Computed values

LaLuV2O8 (I-4m2), -0.5% biaxial strain in the (001) plane by HSE06 -> theoretical direct band gap 4.634 eV, energy difference ΔE with respect to the unstrained lattice 0.479 meV per atom, mean in-plane normal stress in the tension-positive convention -1.110 GPa
ScBiO3 (Cc, monoclinic) by HISS+SOC -> theoretical direct band gap 4.140 eV
Cu4Zr2Se3S3 (Cm) by PBEsol0+SOC -> theoretical direct band gap 2.023 eV
AuPS2 (Cm, monoclinic), +1.6% [001] uniaxial strain by HSE06+D3 -> theoretical direct band gap 1.240 eV, energy difference ΔE with respect to the unstrained lattice 0.883 meV per atom, applied uniaxial stress (σ > 0 for tension) 0.855 GPa
Ge3S2Se4 (P-3m1, trigonal) by HSE06+D3(BJ) -> theoretical direct band gap 1.056 eV
Ir4S3OCl4 (P3m1, trigonal) by LDA -> theoretical direct band gap 1.068 eV
CuAlSnSe4 (I-4), +1% biaxial strain in the (001) plane by DD-RSH-CAM -> theoretical direct band gap 2.191 eV
HgSnF6 (R-3, rhombohedral) by DD-r²SCANH -> theoretical direct band gap 7.363 eV
KLi2As (R3m) by r2SCAN -> theoretical direct band gap 0.645 eV
Ga4NP2As (R3m, rhombohedral) by r²SCAN0 -> theoretical direct band gap 0.474 eV
Li6OTe2 (P-3m1, trigonal) by HSE06 -> theoretical direct band gap 2.377 eV
antiferrodistortive SrTiO3, +2% [100] uniaxial strain by PBEsol0 -> theoretical direct band gap 3.950 eV [expt.: unstrained SrTiO3 (perovskite, I4/mcm): band gap 3.26 eV (single crystal, 3 K, optical absorption)]
ZnO (I4/m, tetragonal) by RS-DDH+SOC -> theoretical direct band gap 3.679 eV [expt.: ZnO (wurtzite, P63mc): band gap 3.2 eV]
MgAl2S4 (R-3m, rhombohedral) by HSE06+D3(BJ) -> theoretical direct band gap 3.279 eV [expt.: MgAl2S4 (Pnma): band gap 4.33 eV (single crystal, 13 K, optical absorption)]
CuAlTe2 (P-4m2, tetragonal) by HSE06 -> theoretical direct band gap 1.638 eV [expt.: CuAlTe2 (I-42d): band gap 2.06 eV]
Cs2H2FCl3 (Fmm2, orthorhombic) by evGW0@r²SCAN -> theoretical direct band gap 8.192 eV
ZnAl2SnN4 (Pm, monoclinic) by r²SCANh -> theoretical direct band gap 2.016 eV
Cd3MoN4 (Pmn21, orthorhombic) by HSE06 -> theoretical direct band gap 2.509 eV
YCd2SbO6 (R3, rhombohedral), lattice fixed to that of YCd2BiO6 by evGW0@r²SCAN -> theoretical direct band gap 3.489 eV
Mg3Al2O6 (R3m, rhombohedral) by PBEsol -> theoretical direct band gap 3.633 eV
YGaN2 (P3m1), on the lattice of YAlN2 by PBE0 -> theoretical direct band gap 3.229 eV
Al5P4Sb (I-4), -1.5% biaxial strain in the (001) plane by B1WC -> theoretical direct band gap 2.284 eV
ZnCd4SSe4 (Imm2, orthorhombic), sheared by +3% between the [100] and [010] axes by evGW@r²SCAN -> theoretical direct band gap 1.722 eV
ordered Sc0.75In0.25N (Pm-3m, cubic), under 3 GPa pressure by r2SCAN -> theoretical direct band gap 1.106 eV
Li3Cl2At (Imm2, orthorhombic), (001) in-plane biaxial strain of -1.2% by HSE06 -> theoretical direct band gap 4.141 eV
BAl2N3 (Cc, monoclinic), (100) in-plane biaxial strain of +2% by HSE06 -> theoretical direct band gap 4.512 eV
RhAsSe (Pca21, orthorhombic) by DD-RSH-CAM+SOC -> theoretical direct band gap 1.821 eV
HgGa2S2Se2 (C2, monoclinic), sheared by +4.5% between the [100] and [010] axes by ωB97X -> theoretical direct band gap 6.384 eV
Ga2AlN3 (P3m1, trigonal), under 5 GPa pressure by HSE06 -> theoretical direct band gap 3.816 eV [expt.: Ga2AlN3 (alloy, P63mc): band gap 4.09 eV (film, photoluminescence peak)]
Na2TeO4 (I-42m) by HSE06 -> theoretical direct band gap 4.915 eV
Sn2GeSi (C2), +1.2% uniaxial strain along [100] by HSEsol -> theoretical direct band gap 0.451 eV
Ca2AuP (Fm-3m, cubic) by vdW-DF3-opt2 -> theoretical direct band gap 0.463 eV